Calculated properties

With GGA-PBE, we obtain for TlFeO3 (R-3c, rhombohedral) (-1% isotropic strain within the (10-10) plane) a V/N of 11.2 Å³ per atom. Measurements on unstrained TlFeO3 (Pnma) find a volume of 11.28 Å³/atom (diffraction).